β′-TiNi2Al, (110) surface, 6.3 Å thick film
functional: PET-OMat-S (machine-learned potential)
surface formation energy: 1.84 J/m2

orthorhombic intermetallic Hf2ZrMoPb2 (Immm), (001) surface, 22.7 Å thick film
functional: PBEsol
vacuum work function: 4.10 eV

H-phase Ti2AlC
functional: PBE
N(E) within ~0.2 eV of EF: 0.347 states/eV per atom

monoclinic niobium diphosphide (NbP2) (C2/m)
functional: r2SCAN
ΔHf: -0.77 eV per atom

tetragonal indium aluminum nitride InAlN2 (I-42d), Pb_In defect, 1/8 substitution
functional: r2SCAN+rVV10
remark: doubtful
calculated largest spacing between adjacent energy levels near the Fermi level: 1.140 eV
measured: Al0.5In0.5N (alloy, wurtzite, P63mc): optical gap = 2.56 eV (film, sputtered on sapphire, degenerate n-type 10^20-10^21 cm-3, Burstein-Moss shifted)

orthorhombic copper arsenide CuAs2 (Pnnm), (100) surface, 4.7 Å thick film
functional: PBE
average nearest-neighbour interatomic distance: 2.352 Å
film thickness t from the outermost nuclear positions: 4.172 Å
minimum interatomic distance: 2.350 Å

monoclinic aluminum gallium oxide AlGa3O6 (Cm)
functional: PBEsol
calculated band gap: 2.64 eV
measured: Al0.5Ga1.5O3 (alloy, monoclinic beta, C2/m): band gap = 5.15 eV (film, XPS energy loss onset)

orthorhombic titanium niobium germanide TiNbGe4 (F222)
functional: PBEsol
N(E) within ~0.4 eV of EF: 0.345 states/eV per atom

alpha-Sr3P2O8 (R-3m), neutral V_Sr defect (6-fold site), supercell of 52 atoms
functional: LAK
net magnetic moment of the simulation cell (spin only): 2 μ_B
largest single-site spin moment (m_max): 0.128 μ_B

InGaAl2S6 (Pm)
functional: PBEsol
average distance from S to its 2 nearest neighbors: 2.313 Å

monoclinic SiGe (C2/c), (001) surface, 5.6 Å thick hydrogen-passivated film
functional: MACE-MPA-0 (machine-learned potential)
surface formation energy with respect to the bulk and H2 molecules: 0.340 J/m2

MoWS4, neutral S-on-W antisite in a sheet, 36-atom cell
functional: PBEsol
CBM depth below vacuum: 5.01 eV